Simulation summary

Y3Si6N11 (space group P4bm), at 9 GPa / MACE-MPA-0+D3(BJ) (machine-learned potential) / average volume per atom: 11.1 Å³/atom
cubic CsPbBr3 (space group Pm-3m), +1.5% biaxial strain in the (001) plane / LAK / average volume per atom: 43.9 Å³/atom [lab value: unstrained CsPbBr3 (Pm-3m): volume = 40.45 Å³/atom (diffraction)]
NiV2S4 (space group C2/m, monoclinic) / PBE / average volume per atom: 14.8 Å³/atom
NaMn2InSe4 (space group I-42m, tetragonal) / PBE / average volume per atom: 27.7 Å³/atom
Hf2MoCN2 (space group P3m1, trigonal), biaxial ε_∥ = -1%, (0001) plane / PBEsol / average volume per atom: 11.0 Å³/atom
Zr5CN4 (space group C2/m), +1.6% biaxial strain in the (100) plane / r2SCAN / average volume per atom: 12.6 Å³/atom
ordered MnSe0.5Te0.5 (space group C222, orthorhombic), uniaxial [001] strain of -1% / MACE-MPA-0+D3(BJ) (machine-learned potential) (remark: doubtful) / average volume per atom: 28.0 Å³/atom
ordered In0.25Ga0.75N (space group P3m1, trigonal) / PET-MAD-S 1.6 (machine-learned potential) / average volume per atom: 12.4 Å³/atom
NaInHf2Se6 (space group Amm2, orthorhombic), under 4 GPa / PET-OMat-S (machine-learned potential) / average volume per atom: 24.9 Å³/atom
CdIn2S4 (space group Fd-3m) / LDA / average volume per atom: 22.4 Å³/atom [lab value: volume = 22.48 Å³/atom (diffraction)]
TaMo5N6 (space group C2/m, monoclinic), under 2 GPa / PBEsol / average volume per atom: 9.9 Å³/atom
nickel(II) metaphosphate (space group P-1, triclinic) / PBEsol / average volume per atom: 12.4 Å³/atom
Pb2CGe (space group P63mc, hexagonal), uniaxial [1-100] strain of +2.4% / MACE-MPA-0 (machine-learned potential) / average volume per atom: 25.2 Å³/atom
sodium monosulfide (space group P63/mmc, hexagonal) / PBE / average volume per atom: 20.8 Å³/atom [lab value: Na2S (Fm-3m): volume = 23.39 Å³/atom (diffraction)]
SbNb2VO10 (space group Pm, monoclinic) / PET-OMAD-S (machine-learned potential) / average volume per atom: 13.1 Å³/atom
CsKMgSe2 (space group P-4m2), at 1.5 GPa / PBEsol / average volume per atom: 31.7 Å³/atom
Pd2Ni2SiGe3 (space group Pm), -3% biaxial strain in the (001) plane / PBE / average volume per atom: 14.4 Å³/atom
Pb2OFCl (space group Cmme) / PBE / average volume per atom: 22.0 Å³/atom [lab value: volume = 20.61 Å³/atom (diffraction)]
Pb2ZrNbO6 (space group I4mm, tetragonal) / PBE / average volume per atom: 14.3 Å³/atom
RuNiSi (space group F-43m, cubic) / PBE / average volume per atom: 14.0 Å³/atom
ordered ZnS0.6Se0.4 (space group R3m, rhombohedral), uniaxial [1-100] strain of -1% / PET-MAD-S 1.6 (machine-learned potential) / average volume per atom: 20.7 Å³/atom
zinc-blende Si0.5Sn0.5 / LDA / average volume per atom: 25.9 Å³/atom
infinite-layer CaCoO2 (space group P4/mmm, tetragonal) / SevenNet-l3i5 (machine-learned potential) / average volume per atom: 12.2 Å³/atom
In3Au5S4 (space group C2/m, monoclinic) / PBE / average volume per atom: 26.0 Å³/atom